* SrCaRuH6 (F-43m): GGA-PBEsol electron band mass 0.67 m₀
* Nb6MnIn (Pm-3): LAK computed energy band gap 0.00 eV
* beta-PbO2 (P42/mnm): r2SCAN+D3(BJ) (remark: doubtful: it includes the strain energy of another functional's geometry) formation energy -1.04 eV per atom; vs lab value: formation enthalpy = -277 kJ/mol (rutile, 298 K)
* Mg6RhPt5 (Cmmm), -1.5% [010] uniaxial strain: LDA (VWN) density of states within about 0.4 eV of the Fermi energy 0.258 states/eV per atom
* GdPtPO (P4/nmm): r²SCAN density of states within about 0.2 eV of the Fermi energy 0.332 states/eV per atom, spin polarization near EF -7.89 %, largest on-site spin moment 6.747 μB
* CaMgGa4 (P6/mmm): GGA-PBEsol formation energy -0.34 eV per atom
* Ti3In (P4/mmm): r2SCAN+SOC (remark: doubtful) average Fermi velocity 2.448 10⁵ m/s
* Ni2Pd2SbAs (P4mm): r²SCAN average volume per atom 15.2 Å^3/atom
* FeCu2Al4 (R-3m), R-3m chemical order, 100% hetero-pairs: r²SCAN computed energy band gap 0.00 eV
* Hf2CoPd3Ge3 (Amm2): SevenNet-l3i5 (machine-learned potential) (remark: doubtful: it relaxed to a cell whose proportions differ from the given one's by over 8%) formation energy -0.59 eV per atom
* VRhCoNi (Pmmm): PBEsol+SOC total magnetic moment per atom 0.18 μB/atom
* orthorhombic cesium lead tribromide: r²SCAN hole eff. mass (directional harmonic avg.) 1.567 m₀; vs lab value: hole mass = 0.24 m_e (single crystal, angle-resolved photoelectron spectroscopy)
* Pd2TeSeS2 (P1), -1% biaxial strain in the (001) plane: PBEsol+DMFT largest local d moment surviving at long times in the paramagnet 0.020 μB, largest unscreened (instantaneous) d-shell local moment 0.817 μB
* purple plague (AuAl2) (Fm-3m), ε_biax = -2% in the (111) plane: r²SCAN a 5.965 angstrom, D_calc 7.862 g cm⁻³, average nearest-neighbor distance 2.576 angstrom, d_min(Au–first shell) 2.576 angstrom, maximum first-shell Au–neighbour separation r_max 2.606 angstrom, strain perpendicular to the (111) plane 1.938 %; vs lab value: unstrained AuAl2 (C1 (fluorite or antifluorite type), Fm-3m): a = 5.99 Å; unstrained AuAl2 (fcc, Fm-3m): density = 7.71 g/cm³ (X-ray density from lattice constant)
* ordered Al0.5Ga0.5N (P-3m1): HSE average volume per atom 8.8 Å^3/atom
* NaNbTe2 (P-6m2): GGA-PBEsol hole eff. mass (directional harmonic avg.) 0.522 m₀